Computed values

compound & symmetry & case & functional & remark & result & experimental value \\
\hline
TiSi2 & P21/m & - & r2SCAN & - & mean density of states in a window of roughly ±0.4 eV centred on E$_{F}$ 0.264 states/eV per atom; VRH shear modulus G 114.9 GPa; polycrystalline Young's modulus (Hill) 268.2 GPa; ν$_{H}$ 0.168; longitudinal wave velocity of the polycrystalline aggregate 8.412 km/s; transverse elastic wave velocity in the polycrystal 5.315 km/s & TiSi2 (Fddd): shear modulus = 116.9 GPa (single crystal, Hill average of Nakamura's measured elastic constants), Poisson's ratio = 0.24, longitudinal speed of sound = 8.629 km/s (single crystal, Hill average of Nakamura's measured single-crystal elastic constants), transverse speed of sound = 5.34 km/s (at room temperature, from the elastic constants, on a single crystal); TiSi2 (orthorhombic, Fddd): Young's modulus = 270 GPa \\
trigonal C1 Sn1 Ta1 Zr1 & P$\bar{3}$m1 & - & HISS & - & mean density of states in a window of roughly ±0.4 eV centred on E$_{F}$ 0.296 states/eV per atom & - \\
cubic Al1 Co4 Nb1 & F$\bar{4}$3m & vanadium substitutional on Nb, site fraction 1/4 & SOGGA & - & mean density of states in a window of roughly ±0.4 eV centred on E$_{F}$ 1.270 states/eV per atom; spin polarization P close to the Fermi level -9.06 %; net spin magnetization integrated over the cell 2.576 μB; maximum spin magnetic moment on a single atom 0.210 μB & - \\
orthorhombic Mg5 Sc3 & Cmmm & Mn substitutional on Sc (MnSc) (14-fold site), site fraction 1/12 & optPBE-vdW & - & mean density of states in a window of roughly ±0.4 eV centred on E$_{F}$ 0.890 states/eV per atom; spin polarization P close to the Fermi level -2.36 %; maximum spin magnetic moment on a single atom 3.708 μB & - \\
4Hb-TaSe$_{2}$ & P6$_{3}$/mmc & - & SCAN+rVV10 & - & mean density of states in a window of roughly ±0.4 eV centred on E$_{F}$ 0.528 states/eV per atom & - \\
CaF2-type CoSi$_{2}$ & - & Ti substitutional on Co (TiCo), site fraction 1/8 & r2SCAN & - & mean density of states in a window of roughly ±0.4 eV centred on E$_{F}$ 0.288 states/eV per atom & - \\
monoclinic Pt1 S2 Te3 Y6 & C2/m & Se substitutional on Te (SeTe) (site 1 of 2), site fraction 1/12 & PBEsol & - & mean density of states in a window of roughly ±0.4 eV centred on E$_{F}$ 0.473 states/eV per atom & - \\
tetragonal Co1 Pd2 Ti3 & P4/mmm & - & AM05 & - & mean density of states in a window of roughly ±0.4 eV centred on E$_{F}$ 1.230 states/eV per atom; maximum spin magnetic moment on a single atom 0.008 μB & - \\
cubic Ag7 Al8 Ni1 & Pm$\bar{3}$m & - & HSE06 & - & mean density of states in a window of roughly ±0.4 eV centred on E$_{F}$ 0.348 states/eV per atom; highest zone-center phonon frequency of the computed cell 284.8 cm-1 & - \\
rhombohedral Sc2 Si1 Te1 & R$\bar{3}$m & - & PBEsol & - & mean density of states in a window of roughly ±0.4 eV centred on E$_{F}$ 0.278 states/eV per atom & - \\
trigonal Au1 Cu1 Mg3 Pd1 Y3 & P3 & neutral Y-site vacancy (VY), 27-site supercell & r2SCAN & doubtful: the average over energy may be far from the value at the Fermi level itself, and can even change the other way & mean density of states in a window of roughly ±0.4 eV centred on E$_{F}$ 0.709 states/eV per atom & - \\
tetragonal Fe2 Hf3 Ni1 & P4/mmm & Co substitutional on Ni (CoNi), site fraction 1/4 & HSE06 & - & mean density of states in a window of roughly ±0.4 eV centred on E$_{F}$ 0.450 states/eV per atom & - \\
trigonal C1 Hf1 W1 & P31m & Nb substitutional on W (NbW), 11.1% Nb doping & LDA & - & mean density of states in a window of roughly ±0.4 eV centred on E$_{F}$ 0.510 states/eV per atom & - \\
Ta8Pt & Fmmm & W substituting for Ta (next to 8 Ta), 1 in 32 & PBEsol & - & mean density of states in a window of roughly ±0.4 eV centred on E$_{F}$ 0.850 states/eV per atom & - \\
tetragonal Au3 Ge1 Mg4 & P4/mmm & neutral Mg on the Au site (MgAu) (next to 6 Au and 8 Mg), 32-site supercell & r2SCAN & - & mean density of states in a window of roughly ±0.4 eV centred on E$_{F}$ 0.266 states/eV per atom & - \\
tetragonal Hf1 Pd9 Zn2 & P4/mmm & In substitutional on Pd (InPd) (site 2 of 4), site fraction 1/36 & HSE06 & - & mean density of states in a window of roughly ±0.4 eV centred on E$_{F}$ 0.502 states/eV per atom & - \\
rhombohedral Nb6 Zn7 & R$\bar{3}$m & - & PBEsol & - & mean density of states in a window of roughly ±0.4 eV centred on E$_{F}$ 0.673 states/eV per atom & - \\
Hf4NbN4 & I4/m & neutral N interstitial, 36-atom cell & PBEsol & - & mean density of states in a window of roughly ±0.4 eV centred on E$_{F}$ 0.317 states/eV per atom & - \\
hexagonal Cu1 Sc3 Si2 Zn3 & P$\bar{6}$2m & - & r2SCAN & - & mean density of states in a window of roughly ±0.4 eV centred on E$_{F}$ 0.288 states/eV per atom & - \\
hexagonal Cr3 Nb2 Si1 & P6$_{3}$/mmc & Ta substitutional on Nb (TaNb), 25% Ta doping & rSCAN & - & mean density of states in a window of roughly ±0.4 eV centred on E$_{F}$ 0.519 states/eV per atom & - \\
tetragonal Hf1 Mn1 Pd6 & P4/mmm & Li substitutional on Pd (LiPd) (next to 4 Hf and 8 Pd), site fraction 1/24 & WC & - & mean density of states in a window of roughly ±0.4 eV centred on E$_{F}$ 0.641 states/eV per atom; spin polarization P close to the Fermi level 12.46 %; net spin magnetization integrated over the cell 16.9 μB; maximum spin magnetic moment on a single atom 4.034 μB & - \\
monoclinic C1 Hf2 N7 Nb2 Zr4 & Cm & dopants on mutually distant sites & r2SCAN & - & mean density of states in a window of roughly ±0.4 eV centred on E$_{F}$ 0.346 states/eV per atom; energy change ΔE on forming the pair from isolated defects -0.033 eV & - \\
tetragonal Cs1 Cu4 S3 & P4/mmm & - & PBEsol & - & mean density of states in a window of roughly ±0.4 eV centred on E$_{F}$ 0.502 states/eV per atom & - \\
L12 AuCu3 & Pm-3m & Sc substituting for Au, 1 in 8 & r2SCAN & - & mean density of states in a window of roughly ±0.4 eV centred on E$_{F}$ 0.301 states/eV per atom & - \\